Simulation summary

compound	space group	system	theory	remark	volume per atom [Å³ per atom]	lab value
Ag4AlSc5	P4/mmm	+0.75% (100) biaxial strain	HSE06	-	20.2	-
Cs2ZnSi	Cmcm	-2% biaxial strain in the (001) plane	PET-MAD-S 1.6 (machine-learned potential)	-	36.9	-
Ni8Zn	I4/mmm	-	PET-OMat-S (machine-learned potential)	-	11.0	-
CsCl-type AuTi	-	-	PBEsol	-	16.8	volume 17.23 Å³/atom (diffraction)
AlGaIn2Zr4	Cmmm	-1% (001) biaxial strain	r2SCAN+D3(BJ)	-	19.9	-
Na2S4SiZn	I-4	P = 2 GPa	PBEsol	-	20.4	-
krypton (Kr)	P6_3/mmc	P = 8 GPa	r2SCAN+D4	-	28.6	-
CoPt3	P4/mmm	-	EAM (force field)	-	14.0	CoPt3 (Pm-3m): volume 14.06 Å³/atom (diffraction)
manganese aluminum (MnAl)	Pm-3m	+1.6% (001) biaxial strain	HSE06	doubtful	15.1	-
CoGe2Zr	P4/nmm	-	r2SCAN	-	16.0	-
Ga2N4ScY	I-4m2	-	PET-MAD-S 1.6 (machine-learned potential)	-	11.5	-
Ga6O12SSr4	I-43m	-	r2SCAN	-	18.7	-
CdAuF5	P-1	-0.75% biaxial strain in the (001) plane	HSE06	-	17.4	-
AgAu5In4Sb4	P-1	-	r2SCAN	-	24.1	-
AlCr4Mo	F-43m	ε_[110] = +1.5%, uniaxial	PET-OMAD-S (machine-learned potential)	-	12.6	-
Ga2In5PSb6	R3m	-2% (0001) biaxial strain	r2SCAN	-	31.1	-